DFT results

PbZrO₄ [I4₁md] by r²SCAN → volume 13.5 Å³ per atom
Na₈HfSb₄ [Fd3̄m] by r²SCAN+rVV10 → volume 30.4 Å³ per atom
EuYSi4N7 [P63mc] by r²SCAN → volume 11.8 Å³ per atom
uklonskovite (NaMg(SO₄)F·2H₂O) by r²SCAN → volume 9.6 Å³ per atom [experiment: volume 9.78 Å³/atom (diffraction)]
Y₂CrVO₈ [F222] by r²SCAN+U → volume 13.2 Å³ per atom
DySCl [P21/c] by r²SCAN → volume 24.5 Å³ per atom
Pd₂F₅ [C2/c] by r²SCAN → volume 13.2 Å³ per atom
Ca3Co(CN)3 [P63/m] by r²SCAN → volume 15.2 Å³ per atom
CsNiCl₃ [P6₃/mmc] by r²SCAN+U+rVV10 → volume 25.9 Å³ per atom [experiment: volume 25.93 Å³/atom (100 K, diffraction)]
La₂MgHfO₆ [P2₁/c] by r²SCAN → volume 13.2 Å³ per atom
BaLu₆Ge₇O₂₄ [P2₁/m] by r²SCAN → volume 13.8 Å³ per atom [experiment: volume 13.76 Å³/atom (298 K, diffraction)]
BeS [R3m] by r²SCAN → volume 14.4 Å³ per atom
Cs₂TlTaO₄ [Imm2] by r²SCAN → volume 24.5 Å³ per atom
YAlTe₃ [Ama2] by r²SCAN+rVV10 → volume 36.1 Å³ per atom
La2InSbO7 [Imma] by r²SCAN → volume 14.2 Å³ per atom
CsMgBr3 [P63/mmc] by r²SCAN+rVV10 → volume 31.8 Å³ per atom
inverse spinel NiIn₂S₄ [Imma] by r²SCAN → volume 20.9 Å³ per atom
double perovskite Ca₂MnReO₆ by r²SCAN+U → volume 11.9 Å³ per atom
CaFeOS [P63mc] by r²SCAN → volume 17.0 Å³ per atom [experiment: volume 17.29 Å³/atom (293 K, diffraction)]
In₂Se₃ [Cc] by r²SCAN+rVV10 → volume 29.1 Å³ per atom [experiment: In2Se3 (R-3m): volume 27.85 Å³/atom (diffraction)]
BaAg₂GeSe₂S₂ [C2] by r²SCAN+rVV10 → volume 24.8 Å³ per atom
V₅S₆ [P3̄1c] by r²SCAN → volume 16.3 Å³ per atom
Mg₂HgSe₃ [Cc] by r²SCAN+rVV10 → volume 26.9 Å³ per atom
BaFeSi4O10 [P4/ncc] by r²SCAN+U → volume 14.4 Å³ per atom [experiment: volume 14.19 Å³/atom (diffraction)]
Ruddlesden–Popper LiLaTiO₄ by r²SCAN → volume 12.3 Å³ per atom [experiment: volume 12.28 Å³/atom (diffraction)]
TlAsF₆ [R3̄] by r²SCAN → volume 15.2 Å³ per atom
BaPd₂As₂ [I4/mmm] by r²SCAN → volume 21.2 Å³ per atom
Fe2O(SO4)2 [C2/m] by r²SCAN+U → volume 11.9 Å³ per atom
In₆Se₇ [P2₁/m] by r²SCAN+rVV10 → volume 25.7 Å³ per atom [experiment: In6Se7 (P21): volume 25.55 Å³/atom (diffraction)]
Sr₃Zr₂Nb₂O₁₂ [R3̄m] by r²SCAN → volume 14.0 Å³ per atom
Cs₄Cu₃F₁₀ [C2] by r²SCAN → volume 18.3 Å³ per atom [experiment: Cs4Cu3F10 (P-1): volume 18.43 Å³/atom (diffraction)]
Cd₅OS₄ [I4̄m2] by r²SCAN → volume 23.1 Å³ per atom